| Crystal | Symmetry | System | Functional | Result | measured |
|---|---|---|---|---|---|
| NbPtB | Pnma | - | r²SCAN | density 12.89 g/cm³; energy above competing phases 135 meV/atom; cohesive energy 6.74 eV/atom; states at Fermi level 0.19 per eV per atom | - |
| Ho2(BF4)3F3 | C2 | - | HSE | volume 13.4 Å³ per atom | - |
| MoBr4 | P2/c | - | r2SCAN+rVV10 | density 4.70 g/cm³; cohesive energy 3.04 eV/atom; states at Fermi level 0.119 per eV per atom | MoBr4 (phase not stated): cohesive energy = 2.94 eV per atom (heats of formation) |
| TbTaB4 | P6/mmm | - | GGA-PBE | density 10.15 g/cm³; states at Fermi level 0.14 per eV per atom | - |
| CoMnFe2O6 | R3 | - | r2SCAN+U | energy above competing phases 47 meV/atom | - |
| CaCuF4 | I4/mcm | - | GGA-PBE | volume 13.1 Å³ per atom | volume = 12.43 Å³/atom (diffraction) |
| NaFeO2 | Pna21 | - | PBE+U | density 3.27 g/cm³ | density = 3.36 g/cm³ (β, orthorhombic, calculated from X-ray cell) |
| AuI | P4_2/ncm | - | r2SCAN+rVV10 | calculated least direct gap 2.00 eV | - |
| CoZrNb2S6 | P6_322 | - | r²SCAN | volume 18.2 Å³ per atom | - |
| HgGaI3Br | P-1 | - | optB86b-vdW | magnetic moment 0.00 μB per atom | - |
| ScCuSi | P-62m | - | r²SCAN | density 4.90 g/cm³; energy above competing phases -55 meV/atom; cohesive energy 4.89 eV/atom; states at Fermi level 0.16 per eV per atom | density = 4.85 g/cm³ (Fe2P type, X-ray density, X-ray powder diffraction) |
| L12 MgAl3 | - | spin polarisation off | r²SCAN | formation energy 0.01 eV per atom | - |